DFT results

Q: What does r²SCAN give for InGaPAs (space group P3m1)?
A: The E_f is -0.4 eV/atom.

Task: estimate the GGA-PBEsol result for SrPdAg (space group P-6m2).
Answer: mean density of states in a window of roughly ±0.2 eV centred on E_F 0.329 states/eV per atom, ⟨v_F⟩ 8.138 10⁵ m/s, polarization-averaged intraband plasma energy 4.893 eV, in-plane Drude plasma frequency 5.394 eV, intraband plasma energy for polarisation parallel to the c axis 3.692 eV and ρ × λ (directional average) 16.60 10⁻¹⁶ Ω m²

Task: estimate the r²SCAN result for Ag3AsO4 (space group P-43n) (remark: without LO-TO splitting).
Answer: ω_max(Γ) 772 1/cm

Q: What does TASK give for Li2MnSnSe4 (space group I-4) (biaxially strained by -3% in the (001) plane)?
A: The maximum local spin moment is 4.519 μB.

Q: What does MACE-MPA-0 (machine-learned potential) give for La3FeBi (space group R3m) (biaxially strained by -2% in the (0001) plane) (remark: without LO-TO splitting)?
A: The ω_max(Γ) is 126 1/cm.

Task: estimate the r²SCAN+rVV10 result for LaIr3Ni2 (space group P6/mmm).
Answer: E_f -0.5 eV/atom

Q: What does GGA-PBEsol give for K2GaInO4 (space group P2/m)?
A: The frequency of the lowest Γ-point optical mode (negative values denote imaginary frequencies) is 107.6 1/cm, the average high-frequency dielectric constant is 3.911 and the orientationally averaged refractive index in the long-wavelength limit is 1.978.

Task: estimate the r²SCAN result for TiAgAu (space group I4mm).
Answer: E_f -0.2 eV/atom

Task: estimate the GGA-PBEsol result for BeCdSSe (space group P3m1).
Answer: electron effective mass m* 0.15 mₑ

Q: What does rigid-ion Morse (force field) give for NiAs-type barium oxide (space group P63/mmc) (biaxially strained by -2% in the (10-10) plane)?
A: The frequency of the lowest Γ-point optical mode (negative values denote imaginary frequencies) is 88.35 1/cm.

Task: estimate the r²SCAN result for Cs2LiTlCl6 (space group Fm-3m) (biaxially strained by +1% in the (001) plane).
Answer: ρ_calc 3.983 g/cm^3, mean distance to the closest neighbouring atom 2.812 Å, shortest Li–neighbor distance in the first coordination shell 2.561 Å, longest Li–X distance (X = first-shell neighbor) 2.662 Å and strain along the (001) plane normal -0.920 %

Task: estimate the PET-OMat-S (machine-learned potential) result for PtZn2Ge (space group P63/mmc).
Answer: frequency of the lowest Γ-point optical mode (negative values denote imaginary frequencies) 38.60 1/cm

Task: estimate the r²SCAN+D3(BJ) result for Re2MoS4SeTe (space group Cm).
Answer: volume per atom 19 Å³/atom

Q: What does QSGW give for Ge2SSe3 (space group Cm) ((001) biaxial strain, ε_∥ = -3.6%, ε_⊥ = 0)?
A: The computed E_g is 2.7 eV.

Q: What does r²SCAN give for WMoSe4 (space group R3m)?
A: The computed E_g is 1.1 eV.
Experimentally, Mo0.5W0.5Se2 (monolayer, P63/mmc) has an optical gap of 1.57 eV (monolayer, 300 K, photoluminescence).

Task: estimate the sX-LDA result for Pb2MgSnTe4 (space group R3m).
Answer: computed minimum direct energy gap 0.741 eV

Task: estimate the PET-MAD-S 1.6 (machine-learned potential) result for Rb2Cu2HfS4 (space group C222) (uniaxial [001] strain of +3%).
Answer: frequency of the lowest Γ-point optical mode (negative values denote imaginary frequencies) 51.16 1/cm

Task: estimate the r²SCAN-L result for Y3GaN (space group Pm-3m).
Answer: volume per atom 21 Å³/atom

Task: estimate the GGA-PBEsol result for Sc2AuAl (space group P4/mmm).
Answer: frequency of the lowest Γ-point optical mode (negative values denote imaginary frequencies) 98.35 1/cm

Q: What does WC give for BaMgAsF (space group P4/nmm)?
A: The computed minimum direct energy gap is 1.504 eV.

Task: estimate the r²SCAN result for B2NP (space group P3m1) (biaxially strained by +1.5% in the (11-20) plane).
Answer: cell parameter a 2.919 Å, unit-cell edge length c 4.930 Å, ρ_calc 3.071 g/cm^3, mean distance to the closest neighbouring atom 1.706 Å, shortest P–neighbor distance in the first coordination shell 1.852 Å and longest P–X distance (X = first-shell neighbor) 2.006 Å

Q: What does r²SCAN+D3(BJ) give for Ba2IrNi (space group R3m)?
A: The E_f is -0.1 eV/atom.

Q: What does GGA-PBEsol give for PdNiCu4 (space group P4/mmm)?
A: The frequency of the lowest Γ-point optical mode (negative values denote imaginary frequencies) is 97.38 1/cm, the ab-plane electron-phonon resistivity at room temperature is 2.706 micro-ohm cm, the c-axis ρ_e-ph at room temperature is 2.856 micro-ohm cm and the electronic mean free path ℓ at room temperature is 31.68 nm.

Q: What does rev-vdW-DF2 give for Sr3BaS4 (space group Pm-3m)?
A: The elastic stiffness coefficient c44 is 24.50 GPa, the Poisson's ratio from the Hill-averaged bulk and shear moduli is 0.229, the longitudinal acoustic velocity (polycrystalline average) is 4.961 km s⁻¹, the aggregate shear-wave velocity V_S is 2.943 km s⁻¹ and the Debye characteristic temperature from elastic data is 315.0 K.

Task: estimate the GGA-PBEsol result for BaCuInSi2 (space group I-4m2).
Answer: E_f -0.3 eV/atom

Task: estimate the HSE result for NiNbAl2 (space group P4/mmm).
Answer: computed E_g 0.0 eV

Task: estimate the r²SCAN result for AlN (space group F-43m) (at 4 GPa).
Answer: volume per atom 10 Å³/atom
As measured, AlN (P63mc) at ambient pressure has a volume of 10.43 Å³/atom (diffraction).

Q: What does LDA give for Ag2Ga2SeSTe2 (space group C2) (+1% biaxial strain in the (001) plane, other dimensions held)?
A: The computed E_g is 0.3 eV.

Q: What does MACE-MPA-0 (machine-learned potential) give for Sr8Pt2PdAu (space group P-1)?
A: The Voigt–Reuss–Hill shear modulus is 7.69 GPa, the aggregate Young's modulus Y (VRH) is 19.81 GPa, the highest phonon frequency at q = 0 for the cell used in the calculation is 121.2 1/cm, the enthalpy of mixing ΔH_mix from the C2/m end members Sr4PtPd and Sr4PtAu is 0.190 meV atom⁻¹, the Poisson's ratio from the Hill-averaged bulk and shear moduli is 0.289 and the longitudinal acoustic velocity (polycrystalline average) is 2.340 km s⁻¹.

Task: estimate the r²SCAN result for La4S2TeSeH4 (space group C2/m) ((001) biaxial strain, ε_∥ = +2.4%, ε_⊥ = 0).
Answer: computed minimum direct energy gap 2.461 eV

Task: estimate the SevenNet-0 (machine-learned potential) result for TaCu2 (space group I4/mmm) (remark: doubtful: it relaxed to a cell whose proportions differ from the given one's by over 8%).
Answer: E_f 0.1 eV/atom

Q: What does PET-OMat-S (machine-learned potential) give for MgZrIrMn (space group F-43m)?
A: The Voigt–Reuss–Hill shear modulus is 35.14 GPa, the aggregate Young's modulus Y (VRH) is 95.81 GPa, the elastic stiffness coefficient c11 is 128.5 GPa, the elastic stiffness coefficient c12 is 111.1 GPa, the elastic stiffness coefficient c44 is 80.14 GPa and the Poisson's ratio from the Hill-averaged bulk and shear moduli is 0.363.